Simulation summary

Q: What does HSE06 give for HfMnSb (P4/nmm)?
A: The calculated VBM–CBM gap is 0.00 eV.

Q: What does GW (G0W0 from r2SCAN) give for Cs2InBiI6 (Fm-3m) (-3% biaxial strain in the (111) plane)?
A: The calculated VBM–CBM gap is 1.30 eV.

Q: What does HSE06@PBE give for SiO2 (P6222)?
A: The calculated VBM–CBM gap is 7.53 eV.
Measurements on SiO2 (phase not stated) find a band gap of 9.0 eV (300 K).

Task: estimate the HSE06+D3(BJ) result for ordered ZrPtSe2.5Te1.5 (P3m1, #156) ((0001) plane strained biaxially by +2.4%).
Answer: calculated VBM–CBM gap 0.00 eV

Task: estimate the optB88-vdW result for Hf2Zr2C3O (R-3m, #166) (under 15 GPa).
Answer: calculated VBM–CBM gap 0.00 eV

Task: estimate the HSE06 result for InMgSb (R3m, #160) ((0001) plane strained biaxially by -1.2%).
Answer: calculated VBM–CBM gap 0.00 eV

Q: What does SOGGA11-X give for wurtz-stannite Cu2ZnGeSe4?
A: The calculated VBM–CBM gap is 2.80 eV.
In experiments on Cu2ZnGeSe4 (I-4), the band gap is 1.38 eV (powder, diffuse reflectance).

Task: estimate the PBEsol result for ordered Cu2NiSi0.5Ge0.5O5 (Cm, #8) ([001] axis strained by +2.25%, remaining dimensions unchanged).
Answer: calculated VBM–CBM gap 0.00 eV